DFT results

r2SCAN+rVV10 predicts that Ta3Ru5B2 [P4/mbm] has a formation energy of -0.6 eV per atom.
r²SCAN gives interstitial H in Mg14AlSb [P-6m2] a relaxation volume of one H interstitial of 3.7 Å³ and a net cell magnetic moment change ΔM for one added H atom of 0.00 μB.
Experimentally, NiO (Fm-3m) has a volume of 9.12 Å³/atom (diffraction). r²SCAN predicts that nickel oxide [Fm-3m] has a volume per atom of 9 Å³/atom.
r2SCAN+U predicts that MgVO2 [I41/amd] has a rigidity modulus of 118 GPa and an E of 290 GPa.
HSE predicts that bismuth scandate [R3c] has a calculated band gap of 4.5 eV.
In the lab, GaAsO4 (hexagonal, P3121) shows a density of 4.2 g/cm³. r²SCAN gives gallium arsenate [Cmmm] a crystallographic density D_x of 6.06 g/cm³, an energy above the convex hull of competing phases of 34 meV atom⁻¹ and a cohesive energy per atom of 4.46 eV per atom.
Experimentally, HoFeO3 (Pnma) has a volume of 11.22 Å³/atom (diffraction). HSE predicts that holmium orthoferrite [Pnma] has a volume per atom of 11 Å³/atom.
r2SCAN+rVV10 predicts that KYTe2 [R-3m] has a volume per atom of 35 Å³/atom.
HSE predicts that ZnInPTe [R3m] has a calculated band gap of 1.3 eV.
the study of doping limits (r2SCAN, against HSE06's band edges) gives cubic boron arsenide an n-type doping limit (E_CBM − E_F) of -0.20 eV and a Fermi-level limit for hole doping, measured upward from the top of the valence band of -0.98 eV.
the study of a defect (r2SCAN+rVV10, against HSE06's band edges) gives interstitial Li in Ba7Bi4O [C2/m] an E_form (mid-gap Fermi level, growth conditions favoring the defect) of -0.25 eV and an interstitial E_f at E_F = E_g/2 (elemental chemical potential) of -0.82 eV.
HSE predicts that CuPt2S4 [I41/amd] has a volume per atom of 18 Å³/atom.